compound; space group; case; experiment; theory; result
Ag2GeO2; C2/c; uniaxial strain ∥ [001]: +2%; -; PBEsol; "lattice constant a 8.074 Å; lattice constant b 8.519 Å; lattice constant c 5.640 Å; density 6.987 g/cm³; mean distance to the nearest neighbour 1.994 Å; shortest distance from O to its first shell of neighbours 1.919 Å"
NiPd3BaC; Pnma; -; -; PBE; "lattice constant a 6.241 Å; lattice constant b 5.643 Å; lattice constant c 11.39 Å"
In4AsPN2; P-42m; -; -; PBEsol; "lattice constant a 5.483 Å; lattice constant c 5.476 Å; density 5.984 g/cm³; mean distance to the nearest neighbour 2.310 Å"
VSnLiO4; Imma; -; -; PBE+U; "lattice constant a 6.038 Å; lattice constant b 6.277 Å; lattice constant c 8.884 Å"
Cr3Ge; Pm-3m; -; Cr3Ge (cubic, Pm-3n): density = 7.68 g/cm³ (theoretical); PBEsol; "lattice constant a 3.616 Å; density 8.027 g/cm³; mean distance to the nearest neighbour 2.557 Å; shortest distance from Cr to another atom 2.557 Å"
Nb2PbSrO6; P4/mmm; uniaxial strain ∥ [001]: -1%; -; PBE; "lattice constant a 4.077 Å; lattice constant c 8.085 Å; density 7.125 g/cm³; mean distance to the nearest neighbour 2.192 Å; shortest distance from O to its first shell of neighbours 2.003 Å; longest distance from O to its first shell of neighbours 2.040 Å"
double perovskite TiLa2MgO6; -; at a pressure of 6 GPa; TiLa2MgO6 (P21/c): a = 5.564 Å (powder XRD, on the paper's own axes); PBE; "lattice constant a 5.532 Å; lattice constant b 5.564 Å; lattice constant c 9.578 Å; density 6.148 g/cm³; mean distance to the nearest neighbour 2.054 Å; shortest distance from O to its first shell of neighbours 1.955 Å"
CsCu2Br3; Cmcm; -0.5% uniaxial strain along [010]; CsCu2Br3 (Cmcm): a = 9.871, b = 12.348, c = 5.813 Å (diffraction, on the paper's own axes); r2SCAN; "lattice constant a 9.677 Å; lattice constant b 12.56 Å; lattice constant c 5.785 Å; density 4.720 g/cm³; mean distance to the nearest neighbour 2.671 Å; shortest distance from Cs to its first shell of neighbours 3.678 Å"
VTaN2; P-6m2; biaxially strained by -2% in the (0001) plane; -; r2SCAN; "lattice constant a 2.801 Å; lattice constant c 5.561 Å; density 11.42 g/cm³; mean distance to the nearest neighbour 2.105 Å; shortest distance from V to its first shell of neighbours 2.077 Å; longest distance from V to its first shell of neighbours 2.077 Å"
MnOsPtGa; R3m; +4.5% uniaxial strain along [0001]; -; PBE; "lattice constant a 4.272 Å; lattice constant c 11.10 Å; density 14.47 g/cm³; mean distance to the nearest neighbour 2.630 Å; shortest distance from Os to its first shell of neighbours 2.626 Å; longest distance from Os to its first shell of neighbours 2.801 Å"
SrCaNb2O6; P4/mmm; -; -; LDA; "lattice constant a 5.618 Å; lattice constant c 3.964 Å; density 5.434 g/cm³; mean distance to the nearest neighbour 2.148 Å"
Mn2VP2O9; I4cm; -; -; PBE+U; "lattice constant a 9.097 Å; lattice constant c 9.730 Å"
AlB2N3; Cm; at a pressure of 12 GPa; -; rev-vdW-DF2; "lattice constant a 4.607 Å; lattice constant b 7.884 Å; lattice constant c 3.059 Å; density 2.997 g/cm³; mean distance to the nearest neighbour 1.506 Å; shortest distance from Al to its first shell of neighbours 1.811 Å"
ordered Hf0.25Zr0.75S2; I-42m; -; -; PBE; "lattice constant a 6.246 Å; lattice constant c 12.88 Å; density 4.684 g/cm³; mean distance to the nearest neighbour 2.520 Å"
ordered InTe0.25Se0.25S0.5; R3m; -; -; PBE+D3(BJ); "lattice constant a 4.033 Å; lattice constant c 49.45 Å; density 5.219 g/cm³; mean distance to the nearest neighbour 2.651 Å; shortest distance from In to its first shell of neighbours 2.576 Å; longest distance from In to its first shell of neighbours 2.800 Å"
V2Ti4HfN7; R3m; biaxially strained by -2.25% in the (0001) plane; -; PBEsol; "lattice constant a 2.920 Å; lattice constant c 51.78 Å; density 7.425 g/cm³; mean distance to the nearest neighbour 2.076 Å; shortest distance from Hf to its first shell of neighbours 2.184 Å; longest distance from Hf to its first shell of neighbours 2.184 Å"